Computed values

Calculations on CaRuCuSi2 (I-4m2, No. 119) ((001) biaxial strain, ε∥ = -1.5%, ε⊥ = 0) with OFR2 (remark: doubtful) yield a strain-induced change in total energy of 6.372 meV atom⁻¹.

Calculations on Rb2CaH4 (I4/mmm, No. 139) with LDA (remark: doubtful: it includes the strain energy of another functional's geometry) yield a ΔEf of -0.45 eV/atom.

With rev-vdW-DF2, we obtain for Mg2Ga2S2Se3 (P-3m1, No. 164) a calculated band gap of 0.54 eV.

Calculations on GaBiO4 (Cmmm, No. 65) with PBEsol yield a B0 of 168 GPa.

Calculations on K2NaHfOF5 (I4mm, No. 107) with SevenNet-l3i5 (machine-learned potential) yield a ΔEf of -3.19 eV/atom.

With r²SCAN, we obtain for Sc2Sn (P4/nmm, No. 129) a mass density of 4.833 g/cm³, a mean nearest-neighbour (NN) spacing of 3.003 Å, an a of 4.277 Å, a c-axis lattice parameter of 7.835 Å and an average distance from the Sn site to its 9 nearest neighbors of 3.051 Å.

Calculations on Al4N3P (R3m) with MS0 yield an average volume per atom of 12.5 Å³ per atom.

Calculations on ordered Ga0.75Al0.25P0.25Sb0.75 (Pmm2, No. 25) with PET-MAD-S 1.6 (machine-learned potential) yield a ΔEf of -0.29 eV/atom.

With PET-OMat-S (machine-learned potential), we obtain for FeCu9Zn2 (P4/mmm, No. 123) a lowest ω_opt(Γ) (< 0 if imaginary) of 85.06 1/cm.

With r²SCAN, we obtain for TmZnIn (P63/mmc, No. 194) an electronic density of states near the Fermi level (within about 0.2 eV) of 1.893 states/eV per atom, a spin polarization near EF of -74.97 % and a maximum atom-resolved spin moment of 1.495 μB.

Calculations on Ba2SnBi2 (Immm, No. 71) with AM05 yield an electronic density of states near the Fermi level (within about 0.2 eV) of 0.524 states/eV per atom.

Calculations on C11H15AgCl2N2O2 (P1, No. 1) with evGW0@r2SCAN yield a calculated band gap of 3.06 eV.

With PBEsol, we obtain for Ti2Mn4Al3 (P-3m1, No. 164) an electronic density of states near the Fermi level (within about 0.2 eV) of 0.571 states/eV per atom, a spin polarization near EF of -89.16 %, a maximum atom-resolved spin moment of 1.466 μB, an E_MCA (positive: easy axis, negative: easy plane) of 0.024 meV atom⁻¹, a MCA energy density (+ easy axis, − easy plane) of 0.298 MJ/m³ and a mL (most magnetic element) of 0.027 μB.

With MGGAC, we obtain for Ni3Mo2Al (P4/mmm, No. 123) an electronic density of states near the Fermi level (within about 0.2 eV) of 0.815 states/eV per atom.

With r²SCAN, we obtain for IrTa2Ge2 (C2/m, No. 12) an average volume per atom of 16.3 Å³ per atom.

Calculations on C6H2F4 (P21/c, No. 14) with rVV10 (remark: without LO-TO splitting) yield a maximum zone-center phonon frequency (no LO-TO splitting) of 3152 1/cm.

Calculations on Ba2TaGeO6 (P4/mmm, No. 123) with HSE06 (remark: without LO-TO splitting) yield a maximum zone-center phonon frequency (no LO-TO splitting) of 596 1/cm.

With MACE-MPA-0 (machine-learned potential), we obtain for BAl4PSb4 (R3m, No. 160) a ΔEf of -0.03 eV/atom.

Calculations on BaRuGeO6 (P312, No. 149) with PBEsol+DMFT yield a largest long-lived d-shell local moment in the paramagnetic state of 1.493 μB and a largest unscreened (instantaneous) d-shell local moment of 2.133 μB.

With LDA, we obtain for ScTaPt4Ga2 (P-6m2) (at 6 GPa) an electronic density of states near the Fermi level (within about 0.2 eV) of 0.447 states/eV per atom.

With HISS, we obtain for ordered Cd0.2Mg0.8Se0.6Te0.4 (Cm, No. 8) a conduction-band effective mass of 0.19 m_e.

With PBEsol, we obtain for Y2PdZnO6 (R-3, No. 148) a mass density of 6.400 g/cm³, a mean nearest-neighbour (NN) spacing of 2.038 Å, an a of 5.563 Å, a c-axis lattice parameter of 12.94 Å and an average distance from the Y site to its 3 nearest neighbors of 2.208 Å.

With WC, we obtain for Zn2SnSiAs4 (I-4) a ΔEf of -0.11 eV/atom.

With MS1, we obtain for PtNi2Cu2Al5 (P4mm, No. 99) an electronic density of states near the Fermi level (within about 0.2 eV) of 0.306 states/eV per atom.

Calculations on HfZrSi2C4 (P3m1) with PET-OMat-S (machine-learned potential) yield a Hill shear modulus of 34.81 GPa, a VRH-averaged elastic modulus E of 97.32 GPa, a C11 of 279.1 GPa, a C12 of 93.42 GPa, a C13 of 89.89 GPa and a C33 of 329.2 GPa.

With GW (G₀W₀@PBEsol), we obtain for C8H2Cl4O4 (C2/m, No. 12) (P = 3 GPa) a calculated band gap of 5.33 eV.

Calculations on KAlSiO4 (I-4, No. 82) ((001) biaxial strain, ε∥ = -1.5%, ε⊥ = 0) with PBEsol yield a strong-absorption onset (α = 10 μm⁻¹) of 6.721 eV, a R at 589 nm of 5.251 %, a real part of the complex refractive index at 589 nm of 1.595, an absorption index k at 589 nm of 0.000, a real part of the complex refractive index at 193 nm of 1.908 and an absorption index k at 193 nm of 0.100. Measurements on unstrained KAlSiO4 (kaliophilite) find a refractive index of 1.532 (at 589 nm).

Calculations on KInS2 (C2) with PET-MAD-S 1.6 (machine-learned potential) yield an average volume per atom of 34.7 Å³ per atom. Experimentally, KInS2 (C2/c) has a volume of 27.91 Å³/atom (diffraction).

With PET-OMAD-S (machine-learned potential), we obtain for RuO2 (P42/mnm, No. 136) an average volume per atom of 10.3 Å³ per atom. Experimentally, it has a volume of 10.46 Å³/atom (diffraction).

With PET-OMat-S (machine-learned potential), we obtain for Y3GeN (Pm-3m, No. 221) (remark: without LO-TO splitting) a maximum zone-center phonon frequency (no LO-TO splitting) of 445 1/cm.

With PBEsol, we obtain for ordered ZnS0.25Te0.75 (P3m1, No. 156) a conduction-band effective mass of 0.12 m_e.

With r²SCAN, we obtain for γ-Ba4Ta2O9 (P63/m, No. 176) (+2.4% uniaxial deformation along [1-100]) an average volume per atom of 17.8 Å³ per atom. Measurements on unstrained Ba4Ta2O9 (P63/m) find a volume of 17.83 Å³/atom (diffraction).